Calculations on ZnMgO2 [Pmc2_1, no. 26] (+3% [100] uniaxial strain) with DFT (PBEsol) yield a V/N of 11.9 A^3/atom.

With DFT (PBEsol), we obtain for WNb2TaO8 [Cmm2, no. 35] a V/N of 11.5 A^3/atom.

With PET-OMat-S (machine-learned potential), we obtain for ZrTiCrC [P-6m2] a V/N of 14.5 A^3/atom.

Calculations on Cd2MgPAs [P3m1, no. 156] (+3.6% [11-20] uniaxial strain) with MACE-MPA-0 (machine-learned potential) yield a V/N of 22.4 A^3/atom.

With EAM (force field), we obtain for C14 Laves phase TiFe2 [P63/mmc] (+1% uniaxial strain along [11-20]) a V/N of 13.3 A^3/atom. In the lab, unstrained TiFe2 (P63/mmc) shows a volume of 13.00 Å³/atom (diffraction).

With PET-OMat-S (machine-learned potential), we obtain for AuLiB2Si2 [P-3m1, no. 164] a V/N of 13.5 A^3/atom.

With DFT (PBE), we obtain for Nb2TaHfC4 [P-6m2, no. 187] (-2.25% [0001] uniaxial strain) a V/N of 13.4 A^3/atom.

With RPBE, we obtain for wurtzite GaSb a V/N of 31.5 A^3/atom.